PET-MAD-S 1.6 (machine-learned potential) run on CsNaK2Cl4 (space group Amm2) finished: formation energy = -2.07 eV per atom
PET-MAD-S 1.6 (machine-learned potential) run on ThSc3As4 (space group Pm-3m) finished: volume = 23.0 Å³ per atom
PBEsol run on B2 CoAl (space group Pm-3m), (110) surface, 4.0 Å film finished: mean distance to the nearest neighbour = 2.452 Å, distance between the film's outermost nuclei = 2.276 Å, shortest distance between two atoms = 2.452 Å
PBE run on Ba3C (space group P-31m), H_i^{0} center, 24-atom cell finished: density of states within about 0.4 eV of the Fermi level = 0.871 states/eV per atom
PBEsol run on GeSiO4 (space group P-421m), (001) surface, 16.7 Å film finished: surface energy = 2.67 J/m²
rev-vdW-DF2 run on Sc2Ge2Te5 (space group P-3m1), Cu_i^{0} center, 36-atom cell finished: largest shift of a host atom = 0.071 Å
PBE run on ReCoB, (100) film, about 8 Å thick, with Pt for the outermost Co finished: work function = 5.42 eV
PBE run on NiSi2 (space group Fm-3m), (111) surface, 9.3 Å film finished: work function = 4.46 eV; vs measured: NiSi2 (Fm-3m): work function 5.03 eV
SCAN run on CuAlTe2 (space group R-3m), Zn_Cu center, 1 in 7 finished: density of states within about 0.4 eV of the Fermi level = 0.317 states/eV per atom
PET-OMat-S (machine-learned potential) run on (11-20)-oriented NiCuAl surface (space group P3m1), 4.0 Å film finished: surface energy = 1.59 J/m²
PBEsol run on SnSi3 (space group R3m), Bi_Si center (next to 4 Si), 4.76% Bi finished: lattice constant a = 4.091 Å, lattice constant c = 19.89 Å, mean distance from the doped site to its 4 nearest neighbours = 2.737 Å, change in volume per atom = 2.943 %
WC run on CaAu2Cd, (110) film, about 7 Å thick, with In for the outermost Ca finished: work function = 4.41 eV
PBE run on ilmenite-type LiTaO3 (space group R-3) finished: volume = 11.6 Å³ per atom; vs measured: LiTaO3 (R3c): volume 10.56 Å³/atom (diffraction)
PBEsol run on Li2FeNi3O8 (space group R-3m) (remark: doubtful) finished: volume = 9.1 Å³ per atom
r2SCAN run on MgCdO2 (space group Pm) finished: electron effective mass = 0.25 electron masses
PBE run on MgZn4S4Se (space group R3m), (11-20) surface, 5.9 Å film finished: calculated smallest direct gap = 2.605 eV
PBE run on SnSi9 (space group Cm), V_Si^{0} center (site 5 of 9), 30-atom cell (remark: doubtful: the moment doesn't fit the electron count, so bands are partly filled on this k-mesh) finished: calculated gap between filled and empty levels = 0.000 eV
PBEsol run on TiHfNbC3 (space group P3m1), Nb_Hf^{0} center, 24-atom cell finished: mean outward shift of the defect site's first shell of neighbours = -0.030 Å, largest shift of a host atom = 0.034 Å
PET-MAD-S 1.6 (machine-learned potential) run on L12 PdAu3 finished: volume = 17.1 Å³ per atom
PET-OMAD-S+D3(BJ) (machine-learned potential) run on Bi2InSbTe6 (space group Cm), nanosheet, 1 layer finished: formation energy = -0.06 eV per atom
PBE run on SrTiO3 (space group R3m) finished: calculated band gap = 2.20 eV; vs measured: SrTiO3 (cubic perovskite, Pm-3m): band gap 3.3 eV (indirect, approximate)
PBEsol run on PtGe2 (space group Pnnm) (remark: doubtful: it includes the strain energy of another functional's geometry) finished: formation energy = -0.38 eV per atom
r2SCAN run on CdO (space group Fm-3m) finished: lattice constant a = 4.724 Å, density = 8.088 g/cm³, mean distance to the nearest neighbour = 2.362 Å, shortest distance between two atoms = 2.362 Å; vs measured: a = 4.69 Å, density 8150 kg/m³, or 8.15 g/cm³ (cubic, 298 K)
PBE run on HfZr2CN2 (space group Imm2), (010) surface, 6.9 Å film (remark: doubtful: it includes the strain energy of another functional's geometry) finished: surface energy = 1.48 J/m²
PBE run on AgSe (space group F-43m), Se_Ag^{0} center, 32-atom cell finished: density of states within about 0.4 eV of the Fermi level = 0.779 states/eV per atom
PBE run on WMoN (space group Imma), (110) surface, 5.9 Å film finished: work function = 4.26 eV
PBEsol run on Ga3AlN4 (space group Pm), V_N^{0} center (site 1 of 4), 32-atom cell (remark: doubtful: the moment doesn't fit the electron count, so bands are partly filled on this k-mesh) finished: net spin moment of the cell = 0.703 μB, largest spin moment on one atom = 0.107 μB
Stillinger-Weber (force field) run on Cd3Se2S (space group Cmc21) finished: volume = 26.7 Å³ per atom
LDA run on CdTeMoO6 (space group P-421m), Zn_Cd center, 1 in 4 (remark: doubtful: it includes the strain energy of another functional's geometry) finished: substitution energy = -0.54 eV
PBEsol run on TaNi3 (space group Pmmn), (001) surface, 4.5 Å film finished: calculated band gap = 0.00 eV
PBEsol run on TiVRuC (space group P-3m1), neutral Ti vacancy, 32-atom cell finished: density of states within about 0.4 eV of the Fermi level = 0.709 states/eV per atom
MACE-MPA-0 (machine-learned potential) run on monoclinic AlGaO3 (space group C2/m) finished: energy of mixing from Al2O3 and Ga2O3 in the C2/m structure = -8.889 meV/atom